## C₄H₂₀Cl₆Ir₂O₆ (#2), -3% uniaxial strain along [100]
r²SCAN+D3(BJ) results
volume: 10.8 Å³ per atom

## Y4Co3Zn (Pmm2), -0.5% biaxial strain in the (010) plane
GGA-PBEsol results
volume: 20.1 Å³ per atom

## xenon (#69)
vdW-DF3-opt2 results
volume: 62.7 Å³ per atom

## LiYbTe₂ (#166)
GGA-PBEsol results
volume: 26.7 Å³ per atom

## Ga₂Al₈P₄Sb₅As (#5), +2% biaxial strain in the (001) plane
HSE06 results
volume: 25.3 Å³ per atom

## CsRb₂BiO₄ (#121)
r²SCAN results
volume: 24.9 Å³ per atom

## dibismuth triselenide (#11)
r²SCAN+D4 results
volume: 30.8 Å³ per atom
experiment: Bi2Se3 (R-3m): volume = 28.38 Å³/atom (diffraction)

## BiAt₃ (#148)
vdW-DF2 results
volume: 52.1 Å³ per atom

## vanadium hemicarbide (#164)
GFN1-xTB (tight binding) results
volume: 10.9 Å³ per atom
experiment: V2C (Pbcn): volume = 10.99 Å³/atom (diffraction)

## TiCr5Ga2 (P-4m2), +3% uniaxial strain along [100]
PET-OMat-S (machine-learned potential) results
volume: 13.0 Å³ per atom

## ZrSn₃Se₈ (#164)
SCAN+rVV10 results
volume: 26.4 Å³ per atom

## HfZr₃N₄ (#12)
SevenNet-l3i5 (machine-learned potential) results
volume: 12.1 Å³ per atom